Crystal & Symmetry & System & Functional & Remark & Average volume per atom [Å3/atom] & experiment \\
\hline
S4WZr & P2/m & at 1 GPa & GFN1-xTB (tight binding) & doubtful: it relaxed to a cell whose proportions differ from the given one's by over 8% & 18.6 & - \\
MgTe2Zn & P-4m2 & - & PET-OMAD-S (machine-learned potential) & - & 30.6 & - \\
CrB-type SiSr & Cmcm & - & PET-OMat-S (machine-learned potential) & - & 27.9 & volume = 27.64 Å³/atom (diffraction) \\
Hf2ZrCr2N5 & I4/mmm & - & GGA-PBE & - & 10.9 & - \\
ε-FeSi-type NiSi & - & -1.5% uniaxial strain along [111] & MACE-MPA-0 (machine-learned potential) & - & 11.2 & unstrained NiSi (Pnma): volume = 12.10 Å³/atom (diffraction) \\
C2Ge2HfSi3 & Pm & - & r²SCAN & - & 16.4 & - \\
PdNi3Si4 & Pm & +2% biaxial strain in the (100) plane & GGA-PBE & - & 13.2 & - \\
CoNi6Al & P4/mmm & - & PET-OMat-S (machine-learned potential) & - & 11.0 & - \\
Cd4SSe2Te & Pmm2 & - & GGA-PBEsol & - & 28.7 & - \\
GaIn2P3 & I-4m2 & - & GGA-PBE & - & 24.7 & - \\
PbTe & Cmcm & - & rev-vdW-DF2 & - & 33.9 & PbTe (Fm-3m): volume = 33.73 Å³/atom (diffraction) \\
Sn3SiC4 & P-43m & - & GGA-PBEsol & - & 14.3 & - \\
LaLuO3 & P3m1 & at 16 GPa & GGA-PBEsol & - & 13.0 & - \\
TlI & Fm-3m & - & AM05 & - & 42.9 & TlI (Pm-3m): volume = 36.99 Å³/atom (diffraction) \\
AgInSn & Amm2 & - & GGA-PBEsol & - & 22.4 & - \\
GeSc2S2Te2 & R3m & - & rVV10 & - & 26.3 & - \\
Ge2Ru & Cmce & +1% biaxial strain in the (001) plane & GGA-PBEsol & - & 16.1 & - \\
GePt2Si & Pmc2_1 & -1.2% uniaxial strain along [001] & PET-MAD-S 1.6 (machine-learned potential) & - & 15.8 & - \\
Cr2O3 & R-3c & -3% biaxial strain in the (0001) plane & rigid-ion Morse (force field) & - & 9.5 & unstrained Cr2O3 (R-3c): volume = 9.64 Å³/atom (diffraction) \\
Cd2GeO6Sn & R3 & +1% biaxial strain in the (0001) plane & GGA-PBE & - & 12.0 & - \\
Au2BiGaO4 & P-3m1 & - & MACE-MPA-0 (machine-learned potential) & - & 15.5 & - \\
CNNbZr & P4/mmm & +1.2% biaxial strain in the (001) plane & PET-OMat-S (machine-learned potential) & - & 12.0 & - \\
BiSbTe4 & C2/m & - & GGA-PBEsol & - & 31.3 & - \\
Ga6Gd4Ir7 & Im-3m & - & PBE+U & - & 17.9 & - \\